Computed values

| crystal | space group | system | functional | remark | result | experiment |
|---|---|---|---|---|---|---|
| InRuF6 | R-3m | - | WC | not the ground state | largest on-site spin moment 1.889 μB | - |
| C22H18B2 | P21/c | pressurized to 4 GPa | HSE06+D3 | - | calculated bandgap 2.6 eV | - |
| PdZn2Au | P4/mmm | - | PBEsol | - | K_0 154 GPa | - |
| GaAsO3 | R3m | - | PBEsol | - | atomic volume 12 Å³/atom | - |
| Ca3GeO5 | P-43m | (001) in-plane biaxial strain of -1.5%, no out-of-plane cell relaxation | r²SCAN | - | electron band mass 0.43 m₀ | - |
| GeSe3 | P21/m | - | LAK | doubtful: the gap is so narrow that the bands may be crossed or inverted | calculated bandgap 0.0 eV | GeSe3 (amorphous): optical gap 2.09 eV (film, PECVD, as-deposited, contains hydrogen, Tauc plot) |
| Ge4STe3 | R3m | +1% biaxial strain in the (0001) plane | HSE06 | - | atomic volume 27 Å³/atom | - |
| Zn7SrO8 | P3m1 | - | MS0 | - | electron band mass 0.20 m₀ | - |
| Co3Ni8 | C2/m | - | r²SCAN | - | total magnetic moment per atom 1.0 μ_B/atom | - |
| SbGa4NAs4 | R3m | - | PET-MAD-S 1.6 (machine-learned potential) | - | lowest ω_opt(Γ) (< 0 if imaginary) 41.48 1/cm | - |
| GeH4 | I-43m | pressurized to 1 GPa | HSE06+D3 | - | unit cell dimension a 5.038 Å; ρ 1.991 g/cm³; mean NN distance 1.520 Å; mean bond length between the Ge site and its 4 nearest neighbours 1.520 Å | - |
| PdS | P63/mmc | (0001) plane strained biaxially by -2% | PBEsol | without LO-TO splitting | highest optical phonon frequency at Γ 229 1/cm | unstrained PdS (tetragonal PdS, P42/m): highest zone-centre phonon 400.1 cm⁻¹ (ceramic, 10 K, Raman scattering) |
| Sr2Sb2O2Se3 | C2/m | - | HSE06 | - | calculated minimum direct band gap 1.278 eV | Sr2Sb2O2Se3 (P21/c): optical gap 1.72 eV (at an unstated temperature, by diffuse reflectance, on a powder) |
| Cd2Pb3Se2Te3 | Immm | - | PBEsol | - | atomic volume 29 Å³/atom | - |
| RhCuF6 | P-31c | - | r²SCAN | doubtful: the gap is so narrow that the bands may be inverted | hole effective mass (harmonic mean over directions) 0.771 m₀ | - |
| PtFeB2 | Amm2 | - | PBEsol | - | atomic volume 9 Å³/atom | - |
| Y2Sr2O4IBr | P4mm | - | r²SCAN | - | formation energy per atom -3.1 eV per atom | - |
| SrCaPt6Ga4 | P6/mmm | - | r²SCAN | doubtful | near-Fermi-level density of states (DOS, window half-width ≈ 0.4 eV) 0.231 states/eV per atom | - |
| Pb3Se4 | C2/m | - | r²SCAN | - | atomic volume 30 Å³/atom | - |
| Pb2ZnSnTe4 | R3m | - | PET-OMAD-S (machine-learned potential) | - | K_0 44 GPa | - |
| InCuBa2O3S | P4/nmm | - | HSE06 | - | atomic volume 18 Å³/atom | - |
| ScHg2CuSe4 | Cm | - | PET-OMAD-S (machine-learned potential) | - | atomic volume 26 Å³/atom | - |
| MgCd4S4Se | Imm2 | - | LDA | doubtful: it includes the strain energy of another functional's geometry | formation energy per atom -0.8 eV per atom | - |
| Ga2Zn6Ag3BO12 | I222 | - | PBEsol | - | atomic volume 12 Å³/atom | - |
| AlGaIn2O6 | Cm | - | SevenNet-0 (machine-learned potential) | - | G_VRH 35.91 GPa; isotropic Young's modulus in the Voigt–Reuss–Hill (VRH) scheme 96.91 GPa; ν (Hill average) 0.349; longitudinal sound speed in the polycrystalline material 5.222 km s⁻¹; transverse elastic wave velocity in the polycrystal 2.512 km s⁻¹; Debye temperature from elastic constants 364.0 K | - |
| Al5PAs3Sb | C2 | 50% unlike-species pairs, C2 ordering | AK13 | - | calculated bandgap 2.4 eV | - |
| Sn5Ge10Pb | P3m1 | - | PBEsol | - | formation energy per atom 0.1 eV per atom | - |
| C12H12N2Te2 | P-1 | pressurized to 3 GPa | rVV10 | - | calculated minimum direct band gap 0.978 eV | - |
| RbKCdO2 | I4mm | - | mBEEF | - | atomic volume 24 Å³/atom | - |
| Pt2Rh3Fe2 | C2/m | - | PBEsol | not the ground state | formation energy per atom -0.1 eV per atom | - |
| Cu2ZnSnSSe3 | P1 | - | r²SCAN | - | calculated bandgap 0.2 eV | Cu2ZnSn(S0.25Se0.75)4 (alloy, kesterite, I-4): optical gap 1.1 eV (film, solar cell absorber, S/(S+Se) ratio by EDS, external quantum efficiency) |
| BiNiO3 | R3c | +2% uniaxial strain along [0001] | GAM | - | atomic volume 12 Å³/atom | - |